Within PBEsol, K3In2Cl5 in I4/mmm is found to have a lowest Γ-point phonon frequency excluding acoustic modes (imaginary reported as negative) of 17.29 cm⁻¹, an ε_∞ (isotropic average) of 3.768 and a n_∞ (orientational average) of 1.941. Within PBEsol, K2PtTe2 in Cmc2_1 is found to have a bulk modulus K of 24 GPa. NbW in Cmm2 was studied in r2SCAN, where its V/N equals 16.8 Å^3/atom. Al4As2InP3 in Imm2 (-3.6% equibiaxial strain in (001)) was studied in HSE06 (remark: without LO-TO splitting), where its ω_max(Γ) equals 472 cm⁻¹. Within r2SCAN, Ba2O6TiZr in Fm-3m is found to have a lowest Γ-point phonon frequency excluding acoustic modes (imaginary reported as negative) of 120.4 cm⁻¹, an ε_∞ (isotropic average) of 5.127, a n_∞ (orientational average) of 2.264 and an extraordinary minus ordinary refractive index of 0.000. Within r2SCAN, Be2Cd2HgSe5 in R3m is found to have a computed minimum vertical band gap of 0.683 eV. Within r2SCAN+D3(BJ)-ATM, AlO4Ta in F-43m is found to have a lowest Γ-point phonon frequency excluding acoustic modes (imaginary reported as negative) of 37.41 cm⁻¹, an ε_∞ (isotropic average) of 2.142, a n_∞ (orientational average) of 1.464 and an extraordinary minus ordinary refractive index of 0.000. Within HSE06, TaNO in C2/m (-2.4% biaxial strain in the (001) plane) is found to have a computed VBM–CBM gap of 3.41 eV. As measured, unstrained TaNO (C2/m) has an optical gap of 2.15 eV (roughly, at an unstated temperature). Cr4Mg in I4/m was studied in PBEsol, where its formation enthalpy equals 0.35 eV atom⁻¹. Within MACE-MPA-0 (machine-learned potential), Sn2Ge4Se2TeS3 in Cm is found to have a Θ_D (elastic) of 189.0 K. AgPd5 in P4/mmm was studied in optB88-vdW, where its DOS within ~0.2 eV of E_F equals 1.635 states/eV per atom. FGaS in R3m (pressure: 8 GPa) was studied in BEEF-vdW (remark: without LO-TO splitting), where its ω_max(Γ) equals 614 cm⁻¹. As3Ga2N3Sb4 in Pmm2 was studied in r2SCAN (remark: without LO-TO splitting), where its ω_max(Γ) equals 465 cm⁻¹. Within PBEsol, Ni4AlGe3 in Im-3m (remark: without LO-TO splitting) is found to have an ω_max(Γ) of 290 cm⁻¹. AlIn3N3P in P3m1 was studied in r2SCAN, where its density equals 5.555 g/cm³, its average nearest-neighbor distance ⟨d_NN⟩ equals 2.112 Å, its length of lattice vector a equals 3.619 Å, its length of lattice vector c equals 11.71 Å and its ⟨d⟩ from the P site to its 4 NNs equals 2.357 Å. Within r2SCAN, Au3BiSe4 in C2/m is found to have a V/N of 23.7 Å^3/atom. Within sX-LDA, delafossite CuO2Sc in R-3m is found to have a computed VBM–CBM gap of 4.10 eV. Experimentally, it has an optical gap of 3.88 eV (3-layer polytype, powder, UV-vis absorption spectra). AgCdO4P in I-4 was studied in MACE-MPA-0 (machine-learned potential), where its formation enthalpy equals -1.68 eV atom⁻¹. Within r2SCAN+rVV10+SOC, As2S2Se in R-3m is found to have an electron effective mass m* of 0.21 mₑ. GaNaTe2 in I4/mcm was studied in r2SCAN, where its computed minimum vertical band gap equals 0.695 eV. Within r2SCAN, Ca3O9Sc4 in R3 is found to have a static ε_r of 17.5. Within vdW-DF3-opt2, GaNiZr4 in I422 is found to have a computed VBM–CBM gap of 0.00 eV. ClPS in P3m1 was studied in MVS, where its computed VBM–CBM gap equals 1.46 eV. Al4LaY5 in P4/mmm was studied in r2SCAN, where its DOS within ~0.2 eV of E_F equals 0.585 states/eV per atom.